Calculated properties

A (112̄0)-oriented surface of rhombohedral Pb₄CdS₃Se₂ in R3m, #160 (6.2 Å thick) was studied in r²SCAN (remark: doubtful: the cell's symmetry or starting geometry may have kept it from a lower structure), where its calculated lowest direct bandgap equals 1.011 eV.

Within mBEEF, the (100) surface of AuSnBi2 in Pmmn (5.9 Å film) (remark: doubtful) is found to have a mean density of states in a window of roughly ±0.2 eV centred on EF of 0.525 states/eV per atom.

In experiments on Co (fcc, Fm-3m), the work function is 5 eV. A (111)-oriented surface of fcc cobalt metal (10.0 Å thick) was studied in LDA, where its vacuum work function equals 5.5 eV.

Sc4AsSe4 in I4/m was studied in HSE06, where its formation energy equals -1.8 eV per atom.

A (010)-oriented surface of monoclinic Ga₂AlNAs₂ in Cm, #8 (5.6 Å thick) was studied in PBEsol, where its calculated VBM–CBM gap equals 0.6 eV.

Within r²SCAN, Se substituting for Te (4-fold site) in ZrTiTe3 in P-1 (1 in 18) is found to have a lattice parameter a of 3.951 Å, a lattice parameter b of 7.165 Å, a lattice parameter c of 9.899 Å, a mean dopant-site bond length (CN = 4) of 2.699 Å and a change in average atomic volume of -0.935 %.

Within r²SCAN, neutral Vac_Ru (next to 6 Ru, 1 Sc and 7 Sn) in trigonal ScRu₃Sn₂ in P3̄m1, #164 (relative to the pure elements, supercell of 36 atoms) is found to have an E_form of 0.9 eV.

Ir3Si2 in P-3m1 was studied in r²SCAN-L (remark: doubtful: it includes the strain energy of another functional's geometry), where its formation energy equals -0.6 eV per atom.

Within PBEsol, monoclinic AuAlGeSe₄ in C2, #5 is found to have a calculated VBM–CBM gap of 0.8 eV.

A (112̄0)-oriented surface of rhombohedral AuAg₃In in R3m, #160 (10.4 Å thick) was studied in r²SCAN+SOC (remark: doubtful: it includes the strain energy of another functional's geometry), where its surface energy γ equals 0.8 J/m^2.

Within SevenNet-l3i5+D3(BJ) (machine-learned potential), orthorhombic Cd₅Se₂STe₂ in Imm2, #44 is found to have a formation energy of -0.5 eV per atom.

hexagonal Ti₂Ge in P6̄2m, #189 was studied in r²SCAN, where its mean density of states in a window of roughly ±0.2 eV centred on EF equals 0.562 states/eV per atom.

Within PBEsol, neutral Pd_Ni (site 2 of 2) in orthorhombic PdNi₃B₂ in Fmm2, #42 (simulation box of 36 atoms) is found to have a mean density of states in a window of roughly ±0.4 eV centred on EF of 0.575 states/eV per atom.

Experiment gives Pt3Sn (Pm-3m) a volume of 16.00 Å³/atom (diffraction). L12 Pt₃Sn was studied in vdW-DF2, where its cell volume per atom equals 19 Å³ per atom.

Within HSE06, a (110)-oriented surface of tetragonal Mg₂AuSn in P4/mmm, #123 (9.2 Å thick) is found to have a vacuum work function of 3.7 eV.

A neutral Ir interstitial in BaIrRhB2 in I-4m2 (25-atom cell) was studied in r²SCAN, where its mean density of states in a window of roughly ±0.4 eV centred on EF equals 0.252 states/eV per atom.